Computed values

Q: What does GGA-PBEsol give for orthorhombic Mg1 Na2 O4 Si1 [C222_1] (on the lattice of Na2CdSiO4)?
A: The theoretical band gap is 3.17 eV.

Q: What does PET-MAD-S 1.6+D3(BJ) (machine-learned potential) give for rhombohedral Ag1 F2 H1 [R-3m]?
A: The formation energy is -1.38 eV/atom.

Task: estimate the PBE+U result for monoclinic Cr2 F7 K3 O2 [C2/c].
Answer: largest spin moment on one atom 2.150 μB

Task: estimate the GGA-PBEsol result for orthorhombic Ge2 N2 O1 [Cmc2_1].
Answer: static dielectric constant 7.6

Q: What does PBE+D3(BJ) give for tetragonal Br2 Fe2 O5 Sr3 [I4/mmm]?
A: The density of states within about 0.4 eV of the Fermi level is 0.338 states/eV per atom, the spin polarisation near the Fermi level is -25.40 % and the largest spin moment on one atom is 3.266 μB.
Measurements on it find an ordered moment of 4.07 μB (for Fe, 2 K, neutron powder diffraction).

Q: What does DFT-LDA give for trigonal Ga1 In1 S2 [P3m1] (on the lattice of InGaSe2)?
A: The theoretical band gap is 0.44 eV.

Task: estimate the PW91 result for 3R-MoTe2 (at 1 GPa) (remark: doubtful: it includes the strain energy of another functional's geometry).
Answer: enthalpy relative to the trigonal prismatic (2H) structure 3.45 meV/atom

Task: estimate the GGA-PBEsol result for LiCaGaAs2 [P3m1] (-2.4% biaxial strain in the (0001) plane).
Answer: energy relative to the unstrained cell 9.583 meV/atom and mean in-plane stress, positive in tension -3.081 GPa

Task: estimate the r2SCAN meta-GGA result for cubic F12 Ni3 P1 [Im-3m].
Answer: largest spin moment on one atom 1.590 μB

Q: What does GGA-PBE give for rutile-type RuO2 (at 3 GPa)?
A: The density of states within about 0.2 eV of the Fermi level is 0.584 states/eV per atom, the Drude plasma energy (mean over directions) is 3.517 eV, the Drude plasma energy (in the basal plane) is 3.513 eV, the Drude plasma energy (along c) is 3.523 eV, the resistivity times mean free path, ρλ (mean over directions) is 12.09 10⁻¹⁶ Ω m² and the resistivity times mean free path, ρλ (in the basal plane) is 12.37 10⁻¹⁶ Ω m².
Measurements on RuO2 (P42/mnm) at ambient pressure find a plasma energy of 5.22 eV (Drude term of Drude-Lorentz fit, bulk) and a plasma energy of 3.16 eV (in the basal plane, reflectivity).

Q: What does PBE+D3(BJ) give for rhombohedral Ga2 Se1 Te1 [R3m] (remark: doubtful)?
A: The density is 5.281 g/cm³.

Task: estimate the PBE+D3(BJ) result for Si2N2O [Cmc21] (+3% biaxial strain in the (010) plane).
Answer: hole mass (harmonic mean over directions) 2.116 m_e, energy relative to the unstrained cell 20.87 meV/atom and mean in-plane stress, positive in tension 9.319 GPa

Q: What does DFT-LDA give for tetragonal Hf1 O6 Pb1 Ru2 [P4/mmm]?
A: The theoretical band gap is 0.00 eV.

Q: What does r2SCAN meta-GGA give for L12 LaPb3 [Pm-3m] (+2% biaxial strain in the (001) plane, other dimensions held)?
A: The density of states within about 0.2 eV of the Fermi level is 0.653 states/eV per atom, the energy relative to the unstrained cell is 7.844 meV/atom and the mean in-plane stress, positive in tension is 1.979 GPa.

Q: What does GFN1-xTB (tight binding) give for monoclinic Mo1 S1 Se3 W1 [Cm] (+3.6% shear strain between [010] and [100])?
A: The energy relative to the unstrained cell is 1.380 meV/atom and the shear stress is 0.666 GPa.

Q: What does SevenNet-l3i5 (machine-learned potential) give for Mg3Ag4In [R-3m] (+1% biaxial strain in the (0001) plane)?
A: The energy relative to the unstrained cell is 1.020 meV/atom and the mean in-plane stress, positive in tension is 0.849 GPa.